Computed values

mBJ run on wurtzite InN [P63mc], -0.8% uniaxial strain along [11-20] finished: calculated energy gap = 0.80 eV; vs lab value: unstrained InN (P63mc): band gap = 0.7 eV (photoluminescence)
HSE run on CsPSSe2 [Immm], +0.8% uniaxial strain along [100] finished: calculated energy gap = 2.43 eV